First-principles data

With r2SCAN, we obtain for CdIn2SiO6 [R3] (biaxially strained by +1.5% in the (0001) plane) a lattice constant a of 5.387 Å, a lattice constant c of 13.90 Å, a density of 6.648 g/cm³, a mean distance to the nearest neighbour of 1.925 Å, a shortest distance from O to its first shell of neighbours of 1.812 Å and a longest distance from O to its first shell of neighbours of 1.850 Å.
With r2SCAN, we obtain for bixbyite gallium sesquioxide (at 6 GPa) a lattice constant a of 9.183 Å, a density of 6.432 g/cm³, a mean distance to the nearest neighbour of 1.922 Å, a shortest distance from O to its first shell of neighbours of 1.916 Å, a longest distance from O to its first shell of neighbours of 2.019 Å and a change in volume of -2.607 %. Experiment gives Ga2O3 (Ia-3) a = 9.255 Å (film, X-ray diffraction). Experiment gives Ga2O3 (α (corundum type), R-3c) at ambient pressure a density of 6.4762 g/cm³ (297 K, X-ray density).
Calculations on TlPbBr3 [R3c] with r2SCAN yield a lattice constant a of 8.135 Å, a lattice constant c of 20.29 Å, a density of 5.579 g/cm³, a mean distance to the nearest neighbour of 3.085 Å and a mean distance from Pb to its 6 nearest neighbours of 3.025 Å.
With r2SCAN, we obtain for BaPt4Cd [F-43m] a lattice constant a of 7.774 Å, a density of 14.56 g/cm³, a mean distance to the nearest neighbour of 2.894 Å, a shortest distance from Ba to its first shell of neighbours of 3.225 Å and a longest distance from Ba to its first shell of neighbours of 3.366 Å.